* LaAl3SiC4 in C2/m: revTPSS mean atomic volume 12.3 Å^3/atom
* Ag16Al15SbTe8S24 in P1, spin polarization neglected: r2SCANh mean atomic volume 23.6 Å^3/atom
* Tl4Sr3O5 in P21/m: DFT-HSE06 mean atomic volume 21.7 Å^3/atom
* hexagonal Pd2Ge: DFT-r2SCAN mean atomic volume 15.1 Å^3/atom
* La3OsSbSiO2Br in P4/nmm: r2SCAN+rVV10 mean atomic volume 21.5 Å^3/atom
* Pt3Zn7 in Imm2: DFT-r2SCAN mean atomic volume 17.5 Å^3/atom
* La3Ru2Zn2P in I4/mmm: DFT-PBEsol mean atomic volume 21.8 Å^3/atom
* TiS in Pmmn: r2SCAN+rVV10 mean atomic volume 14.7 Å^3/atom [observed: TiS (R-3m): volume = 14.86 Å³/atom (diffraction)]